Simulation summary

crystal  symmetry  case  theory  remark  result  measured
CaPbTe2  P4/mmm  -  HSE06 with spin-orbit coupling  -  calculated electronic band gap 0.35 eV  -
monoclinic YTiNbO<sub>6</sub>  P2<sub>1</sub>/c, monoclinic  neutral vacant O site (Va<sub>O</sub>)  r2SCAN  -  vacancy-induced change in total magnetic moment 0.00 μB  -
tetragonal CdIn<sub>16</sub>Ge<sub>7</sub>Te<sub>32</sub>  I-4, tetragonal  -  HSEsol  -  calculated minimum direct band gap 0.99 eV; volumetric mass density 5.53 g/cm3; ΔE vs. competing phases 88 meV per atom  -
ErCu₄Ag  F4̄3m, no. 216  V_{Cu}[0] center  r²SCAN+rVV10  4f moments left out  vacancy-induced change in total magnetic moment 0.00 μB  -
monoclinic Pd<sub>13</sub>Ga<sub>5</sub>  C2/m, monoclinic  -  r2SCAN  -  cell volume per atom 14.7 Å3/atom  -
ZrAu4  Pnma  -  r2SCAN  -  magnetic moment 0.00 Bohr magnetons per atom  -
Hf3Ga2Sb  Pbcm  -  r2SCAN  -  shear modulus G 72 GPa; Young's modulus E 183 GPa  -
trigonal WSeS  P-3m1, trigonal  -  HSE06  -  calculated electronic band gap 1.41 eV  WSeS (P3m1): optical gap = 1.89 eV (film, 1 layer, 4 K, reflectance contrast and photoluminescence)
HfMoN  P4/nmm  (001) surface  r2SCAN  on (001), O next to Hf, H to Hf and N  dissociation barrier of adsorbed H<sub>2</sub>O (r2SCAN) 0.34 eV; E<sub>TS</sub> for H<sub>2</sub>O dissociation in r2SCAN -0.36 eV  -
Ag2BiO3  Pnn2  -  r2SCAN  -  calculated electronic band gap 0.97 eV  band gap = 1.25 eV (orthorhombic Pnn2, ceramic, spectroscopic ellipsometry)
tetragonal CoAl<sub>5</sub>  I4/mcm, tetragonal  -  r²SCAN+rVV10  -  volumetric mass density 3.52 g/cm3; ΔE vs. competing phases 32 meV per atom; crystal binding energy relative to isolated atoms 4.17 eV per atom; total density of states (TDOS) at E<sub>F</sub> 0.25 per eV per atom  -
orthorhombic LiTi<sub>3</sub>N<sub>4</sub>  Cmmm, orthorhombic  -  r2SCAN  -  cell volume per atom 9.3 Å3/atom  -
monoclinic Ag<sub>2</sub>ZnGeTeS<sub>3</sub>  Cm, monoclinic  -  HSE06  -  calculated electronic band gap 1.07 eV  -
orthorhombic La<sub>3</sub>GaSe<sub>2</sub>  Immm, orthorhombic  -  HSE06  -  calculated electronic band gap 0.00 eV  -
tetragonal Rb<sub>2</sub>SnTe<sub>5</sub>  I4/mcm, tetragonal  (100) face  r²SCAN+rVV10  -  surface energy per unit area 0.28 J/m²  -
Bi<sub>2</sub>Ir<sub>2</sub>O<sub>7</sub> pyrochlore  -  (111) face  r2SCAN  -  ΔE_H* (r2SCAN) -1.42 eV  -